DFT results

## tetragonal AuCuIn2Se4 (I-4)
PET-OMAD-S (machine-learned potential) results
remark: without LO-TO splitting
highest phonon wavenumber at q = 0 (without LO–TO splitting): 204 cm^-1

## monoclinic Ba2CN2BrI (Cm)
PBEsol results
bulk modulus B0: 24 GPa

## TaCuAl (I4mm)
r2SCAN results
electron-phonon resistivity at 300 K: 16 uOhm cm

## tetragonal AgInGeSe4 (I-4), +1.5% axial strain along [001] at fixed cross-section
HSE06 results
calculated band gap Eg: 1.9 eV
measured: unstrained AgInGeSe4 (tetragonal): band gap 1.58 eV

## Y2PdCd (P4/mmm)
PBEsol results
remark: without LO-TO splitting
highest phonon wavenumber at q = 0 (without LO–TO splitting): 166 cm^-1

## tetragonal YScSbAsO8 (I-4m2)
r2SCAN results
remark: without LO-TO splitting
highest phonon wavenumber at q = 0 (without LO–TO splitting): 901 cm^-1

## CsCl-type MnPd, (110) in-plane biaxial strain of +2%
r2SCAN+rVV10 results
remark: not the ground state; doubtful
mean Fermi velocity ⟨vF⟩: 5.600 10⁵ m/s

## trigonal La3LuO6 (P3m1), at 15 GPa
HSE06 results
calculated Eg^dir: 5.424 eV

## monoclinic Cu2HgGeS2Te2 (C2), (010) in-plane biaxial strain of +2%
PBEsol results
lowest optical phonon frequency at Γ (imaginary shown as negative): 41.25 cm^-1

## Ni3C (R-3c), +1.2% biaxial strain in the (0001) plane
PBEsol results
lowest optical phonon frequency at Γ (imaginary shown as negative): 133.4 cm^-1

## orthorhombic nickel germanide (Pmmn)
r2SCAN results
density of states within about 0.2 eV of the Fermi energy: 0.298 states/eV per atom
mean Fermi velocity ⟨vF⟩: 6.196 10⁵ m/s

## hexagonal CaAuSb (P63mc), -1.2% [1-100] uniaxial strain
r2SCAN results
atomic volume: 25 Å^3/atom
measured: unstrained CaAuSb (P63/mmc): volume 23.85 Å³/atom (diffraction)

## MgGa4P4S (R3m)
r2SCAN results
remark: without LO-TO splitting
highest phonon wavenumber at q = 0 (without LO–TO splitting): 413 cm^-1

## orthorhombic Ga5P4As (Imm2)
PBEsol results
lowest optical phonon frequency at Γ (imaginary shown as negative): 72.08 cm^-1
orientationally averaged electronic relative permittivity εr,∞: 11.16
mean κ_lat (T = 300 K): 41.92 W/m-K
isotopically pure lattice thermal conductivity κ_pure at 300 K, averaged over x, y and z: 43.53 W/m-K
static refractive index n(0) averaged over directions: 3.340

## cubic NiIn2 (Fm-3m)
r2SCAN results
ΔHf: -0.2 eV/atom

## MoSTe (P-6m2)
PBEsol+DMFT results
calculated band gap Eg: 0.0 eV